DFT results

DFT-PBEsol gives 4H-germanium carbide (input structure in space group P63mc) a V/N of 12.0 Å3/atom. PET-OMat-S (machine-learned potential) predicts that anti-Ruddlesden–Popper Ca4Bi2O has a V/N of 27.0 Å3/atom. DFT-PBE gives Sc2Ru3Cu3C2 in P-4m2 a V/N of 13.2 Å3/atom. rev-vdW-DF2 gives lead(II) selenide (PbSe) in Cmcm a V/N of 28.7 Å3/atom. In the lab, PbSe (Fm-3m) shows a volume of 28.67 Å³/atom (298 K, diffraction). DFT-PBEsol predicts that LaB12Ge in P4/mmm has a V/N of 10.1 Å3/atom. DFT-PBEsol gives Ag3CuNi2Sn2 in P-4m2 (-0.8% (001) biaxial strain) a V/N of 15.3 Å3/atom. rSCAN predicts that CdAl4O7 in C2/c (+2.4% uniaxial strain along [100]) has a V/N of 12.2 Å3/atom. PET-OMat-S (machine-learned potential) predicts that MgZn5P4 in P-42m has a V/N of 19.2 Å3/atom. rVV10 predicts that stannous oxide (SnO) in Pmn21 has a V/N of 19.7 Å3/atom. In the lab, SnO (P4/nmm) shows a volume of 17.48 Å³/atom (diffraction). DFT (r2SCAN) gives CsAu2Cl3 in Cmcm a V/N of 30.4 Å3/atom. DFT-PBE predicts that titanium trialuminide (TiAl3) in Imm2 has a V/N of 16.2 Å3/atom. rev-vdW-DF2 predicts that GaAlNP in Pmm2 has a V/N of 15.3 Å3/atom. PET-OMAD-S+D3(BJ) (machine-learned potential) predicts that Cd2ZnS3 in Imm2 has a V/N of 22.1 Å3/atom. MACE-MPA-0 (machine-learned potential) gives brizziite (sodium antimonate) a V/N of 13.4 Å3/atom. In the lab, it shows a volume of 12.92 Å³/atom (diffraction). PET-OMat-S (machine-learned potential) predicts that ZrTi2Nb2N5 in Imm2 has a V/N of 10.7 Å3/atom. MACE-MPA-0 (machine-learned potential) predicts that CaPbZr2O6 in Amm2 (16 GPa) has a V/N of 13.0 Å3/atom. PBE+D3(BJ) predicts that Sr2Ga3Al5 in P2 (1 GPa) has a V/N of 20.9 Å3/atom. DFT-PBE predicts that Mg2AsBr in R3m has a V/N of 29.9 Å3/atom. vdW-DF-cx gives low quartz (silicon dioxide) (+2.4% (10-10) biaxial strain) a V/N of 12.2 Å3/atom. In experiments on unstrained SiO2 (P3121), the volume is 12.58 Å³/atom (diffraction). DFT-PBEsol gives gamma-Nb4N3 a V/N of 11.6 Å3/atom. PET-MAD-S 1.6 (machine-learned potential) predicts that zirconium(IV) sulfide (ZrS2) in I41/amd has a V/N of 24.0 Å3/atom. GFN1-xTB (tight binding) gives WMoS3Se in P3m1 a V/N of 17.7 Å3/atom. DFT-PBE gives In4N3Sb in P3m1 a V/N of 20.4 Å3/atom. DFT-PBEsol gives In2AlBZrO6 in R3m (remark: doubtful: it relaxed to a cell whose proportions differ from the given one's by over 8%) a V/N of 13.1 Å3/atom. DFT-PBEsol predicts that Pb2TiSiO6 in Fm-3m has a V/N of 11.0 Å3/atom. DFT-PBEsol gives lithiophilite (LMP) (uniaxial [001] strain of -1.5%) (remark: not the ground state) a V/N of 10.6 Å3/atom. When unstrained LiMnPO4 (Pnma) is measured, the volume is 10.81 Å³/atom (diffraction). DFT (r2SCAN) gives C40 vanadium disilicide (-3% (10-10) biaxial strain) a V/N of 11.9 Å3/atom. As measured, unstrained VSi2 (P6422) has a volume of 12.82 Å³/atom (diffraction). DFT-PBE predicts that CuAuO2 in R-3m has a V/N of 14.7 Å3/atom. DFT-PBEsol predicts that LaYAl2O6 in P4/mmm has a V/N of 10.3 Å3/atom. SevenNet-0 (machine-learned potential) predicts that HfZr3S8 in Amm2 has a V/N of 20.7 Å3/atom. rigid-ion Morse (force field) gives Sr2ZrSnO6 in P4/mmm (6 GPa) a V/N of 13.5 Å3/atom. GFN1-xTB (tight binding) gives In5PAs4 in I-4 a V/N of 27.8 Å3/atom.